{"compound": "C₁₀H₈I₂F₂N₂Pt", "space_group": "P1̄", "system": "0.5 GPa", "method": "PET-MAD-S 1.6+D3(BJ) (machine-learned potential)", "V/N [Å^3/atom]": 13}
{"compound": "AgTeS₂", "space_group": "Pmn2₁", "system": "2 GPa", "method": "r2SCAN+D3(BJ)-ATM", "V/N [Å^3/atom]": 23}
{"compound": "CaGe2O5", "space_group": "P-1", "system": "-2.25% biaxial strain in the (001) plane", "method": "r2SCAN", "V/N [Å^3/atom]": 11, "observed": "unstrained CaGe2O5 (P-1): volume 11.35 Å³/atom (diffraction)"}
{"compound": "ordered Cs₀.₅K₀.₅ZnSb₀.₇₅P₀.₂₅", "space_group": "Cm", "method": "SevenNet-0+D3(BJ) (machine-learned potential)", "V/N [Å^3/atom]": 31}
{"compound": "Mn₃Ge", "space_group": "Pm3̄m", "system": "magnetic moments in a 120° arrangement", "method": "LDA", "V/N [Å^3/atom]": 12}
{"compound": "anatase (TiO₂)", "method": "r2SCAN", "V/N [Å^3/atom]": 11, "observed": "volume 11.36 Å³/atom (diffraction)"}
{"compound": "hexagonal LiO", "space_group": "P6₃/mmc", "system": "biaxially strained by -1.5% in the (101̄0) plane", "method": "ωB97X", "V/N [Å^3/atom]": 8, "observed": "unstrained LiO (P63/mmc): volume 8.37 Å³/atom (diffraction)"}
{"compound": "Mn₂LuB₆", "space_group": "Immm", "method": "r2SCAN", "V/N [Å^3/atom]": 9}